Computed values

Sr2RuSnO6 [I4/m] was studied in GGA-PBEsol, where its ΔEf equals -2.07 eV per atom.
Within SevenNet-l3i5 (machine-learned potential), Sr₂TiNbO₆ [I4/m, #87] is found to have a ΔEf of -2.96 eV per atom.
A sheet of Sn2Si4As3P3 was studied in PET-OMAD-S+D3(BJ) (machine-learned potential), where its ΔEf equals 0.12 eV per atom.
Within TPSS, GeSb2Se2Te2 [I-4m2] (remark: doubtful: it includes the strain energy of another functional's geometry) is found to have a ΔEf of -0.08 eV per atom.
Pd4GeSi3 [Pm] was studied in optB86b-vdW (remark: doubtful: it includes the strain energy of another functional's geometry), where its ΔEf equals -0.50 eV per atom.
Within MACE-MPA-0 (machine-learned potential), Sn2C [I41/amd] is found to have a ΔEf of 0.94 eV per atom.
Within GGA-PBE, Sb4OSe4Te [Cm] (remark: doubtful: it includes the strain energy of another functional's geometry) is found to have a ΔEf of -0.30 eV per atom.
C14 TiMn₂ was studied in PET-OMat-S (machine-learned potential), where its ΔEf equals -0.32 eV per atom. Measurements on TiMn2 (P63/mmc) find a formation enthalpy of -86.75 kJ/mol (298 K, drop calorimetry).